{"compound": "InAlS3", "space_group": "P63/mmc, no. 194", "method": "DFT (PBEsol)", "calculated lowest direct band-gap energy E_dir [eV]": 1.241}
{"compound": "3R-MoSe2", "space_group": "R3m, no. 160", "system": "sheet, 1L", "method": "DFT-LDA", "calculated lowest direct band-gap energy E_dir [eV]": 1.562, "measured": "bulk MoSe2 (P63/mmc): smallest direct gap 1.42 eV (bulk)"}
{"compound": "SnPtS4", "space_group": "C2/m, no. 12", "method": "HSE06@PBE", "calculated lowest direct band-gap energy E_dir [eV]": 2.107}
{"compound": "CdTe", "method": "DFT (PBE)", "calculated lowest direct band-gap energy E_dir [eV]": 0.787, "measured": "band gap 1.5 eV (bulk)"}
{"compound": "MoSeTe", "space_group": "R3m, no. 160", "system": "sheet, 1L", "method": "HSE06@PBE", "calculated lowest direct band-gap energy E_dir [eV]": 1.976}
{"compound": "SrCa2F6", "space_group": "I4/mmm, no. 139", "method": "HSE06@PBE", "calculated lowest direct band-gap energy E_dir [eV]": 9.406}
{"compound": "AgCu3O2", "system": "(0001) film, around 12 Å in thickness, indices relative to the ordered structure's axes", "method": "HSEsol", "calculated lowest direct band-gap energy E_dir [eV]": 2.080}
{"compound": "InAl2Sb3", "space_group": "P3m1", "system": "(11-20) surface, 9.0 Å film", "method": "DFT (r2SCAN)", "calculated lowest direct band-gap energy E_dir [eV]": 1.419}
{"compound": "Sn2PbS3", "space_group": "P-3m1", "system": "(10-10) surface, 7.2 Å film", "method": "DFT (PBEsol)", "calculated lowest direct band-gap energy E_dir [eV]": 0.577}
{"compound": "LaAgO2", "space_group": "R-3m", "method": "HSE06@PBE", "calculated lowest direct band-gap energy E_dir [eV]": 4.442}
{"compound": "InGaAlSb3", "space_group": "Imm2, no. 44", "method": "hybrid DFT (HSE06)", "calculated lowest direct band-gap energy E_dir [eV]": 1.005}
{"compound": "ordered Hf0.5Zr0.5O2", "space_group": "Pmmn, no. 59", "method": "HSE06@PBE", "calculated lowest direct band-gap energy E_dir [eV]": 6.256}
{"compound": "ordered AlP0.2As0.6Sb0.2", "space_group": "Cm, no. 8", "method": "HSE06@PBE", "calculated lowest direct band-gap energy E_dir [eV]": 1.449}
{"compound": "KLaC2O6", "space_group": "Cm", "method": "DFT (PBEsol)", "calculated lowest direct band-gap energy E_dir [eV]": 4.212}
{"compound": "Rb2SiF6", "space_group": "Fm-3m", "system": "(110) surface, 12.2 Å film", "method": "DFT (r2SCAN)", "calculated lowest direct band-gap energy E_dir [eV]": 7.706}
{"compound": "PtSSe", "space_group": "P21/m, no. 11", "system": "sheet, 1L", "method": "optB88-vdW", "calculated lowest direct band-gap energy E_dir [eV]": 1.669}
{"compound": "ordered Sn0.5Ge0.5Te(11-20) surface", "space_group": "R3m, no. 160", "system": "8.6 Å thick", "method": "DFT (PBEsol)", "calculated lowest direct band-gap energy E_dir [eV]": 0.541}
{"compound": "rock-salt PbSe", "space_group": "Fm-3m", "system": "(001) surface, 9.3 Å film", "method": "DFT (PBE)", "calculated lowest direct band-gap energy E_dir [eV]": 0.809, "measured": "bulk PbSe (rocksalt, Fm-3m): smallest direct gap 0.29 eV (300 K)"}
{"compound": "Al6As5P(10-10) surface", "space_group": "P31m, no. 157", "system": "12.0 Å thick", "method": "AM05", "calculated lowest direct band-gap energy E_dir [eV]": 1.648}
{"compound": "rutile TiO2(100) surface", "system": "6.9 Å thick", "method": "DFT (r2SCAN)", "calculated lowest direct band-gap energy E_dir [eV]": 2.550, "measured": "bulk TiO2 (rutile, P42/mnm): smallest direct gap 3.2 eV"}
{"compound": "zincblende CdS(110) surface", "space_group": "F-43m, no. 216", "system": "10.3 Å thick", "method": "HSE06@PBE", "calculated lowest direct band-gap energy E_dir [eV]": 2.483, "measured": "bulk CdS (zincblende, F-43m): band gap 2.4 eV (300 K, direct)"}
{"compound": "YSc4N5(100) surface", "space_group": "C2/m, no. 12", "system": "9.3 Å thick", "method": "DFT (PBEsol)", "calculated lowest direct band-gap energy E_dir [eV]": 0.645}
{"compound": "Li4AgCuSb2", "space_group": "R3m, no. 160", "method": "r2SCAN+D4", "calculated lowest direct band-gap energy E_dir [eV]": 0.918}
{"compound": "alpha-cristobalite SiO2", "space_group": "P41212", "system": "(100) surface, 5.0 Å film", "method": "hybrid DFT (HSE06)", "calculated lowest direct band-gap energy E_dir [eV]": 7.633, "measured": "bulk SiO2 (P42/mnm): optical gap 8.75 eV (single crystal, 290 K, optical absorption threshold)"}
{"compound": "ScIn3Te4", "space_group": "I-42m", "method": "hybrid DFT (HSE06)", "remark": "doubtful: the step to a band edge, which was taken from another method's bands, may not hold here", "calculated lowest direct band-gap energy E_dir [eV]": 0.447}
{"compound": "ordered InP0.8As0.2(100) surface", "space_group": "Imm2, no. 44", "system": "8.5 Å thick", "method": "PBE+D3(BJ)", "calculated lowest direct band-gap energy E_dir [eV]": 1.124}
{"compound": "ordered W0.5Mo0.5Te2", "space_group": "C2/m, no. 12", "system": "sheet, thickness of 2 layers", "method": "DFT (PBEsol)", "calculated lowest direct band-gap energy E_dir [eV]": 1.014}
{"compound": "trigonal Te(0001) surface", "system": "6.0 Å thick", "method": "HSE03", "calculated lowest direct band-gap energy E_dir [eV]": 1.343, "measured": "bulk Te (hexagonal, P3121): band gap 0.34 eV"}
{"compound": "ordered Si0.5Ge0.5(010) surface", "space_group": "Cm, no. 8", "system": "H-terminated 7.9 Å slab", "method": "PBE0@PBE", "calculated lowest direct band-gap energy E_dir [eV]": 2.490}
{"compound": "ordered Cd0.5Zn0.5Se", "space_group": "R3m, no. 160", "method": "AM05", "calculated lowest direct band-gap energy E_dir [eV]": 0.894, "measured": "Cd0.5Zn0.5Se (alloy, F-43m): band gap 2.1 eV (experimental value quoted from Adachi's 2009 compilation)"}
{"compound": "ordered GaSe0.875S0.125", "space_group": "Cm, no. 8", "method": "HSE06@PBE", "calculated lowest direct band-gap energy E_dir [eV]": 1.575}
{"compound": "vacancy-ordered double perovskite Rb2SnCl6(111) surface", "space_group": "Fm-3m, no. 225", "system": "17.5 Å thick", "method": "PBE0@PBE", "calculated lowest direct band-gap energy E_dir [eV]": 4.765, "measured": "bulk Rb2SnCl6 (Fm-3m): optical gap 4.42 eV (powder, diffuse reflectance)"}